According to DFT-r2SCAN, TlAl3Te5 (P21) has a volume of 34.6 Å³/atom.
At the r2SCANh level, Ba$_{2}$(SeO$_{3}$)(SeO$_{4}$) (P2$_{1}$/c, #14) shows a calculated least direct gap of 5.36 eV, a density of 4.88 g/cm³ and an energy above competing phases of 14 meV/atom.
According to DFT-PBE, Rb$_{3}$Tl$_{2}$Gd$_{3}$O$_{8}$ (R3m, #160) has a largest atomic moment of 6.79 μB.
According to r2SCAN+U, FeV2O4 (Fddd) has a calculated least direct gap of 1.15 eV.
At the DFT-PBE level, NaPd$_{2}$AuSb (P4/nmm, #129) shows a density of 8.72 g/cm³, an energy above competing phases of 122 meV/atom, a cohesive energy of 3.15 eV/atom and a states at Fermi level of 0.53 per eV per atom.
According to DFT-HSE06, MnS (manganous sulfide) (P6$_{3}$/mmc, #194) has a formation energy of -1.17 eV/atom. Experimentally, MnS (amorphous) has a formation enthalpy of -51.1 kcal/mol (298 K, precipitated).
At the DFT-PBE level, LuSF (P$\bar{3}$m1, #164) shows a formation energy of -2.89 eV/atom.
According to r2SCAN linear response, Monte Carlo, Sr$_{3}$Fe$_{2}$O$_{5}$Cl$_{2}$ (I4/mmm, #139) has a Néel temperature by linear response of 552 K. In experiments on Sr3Fe2O5Cl2 (I4/mmm), the Néel temperature is 590 K (by neutron diffraction, on a powder).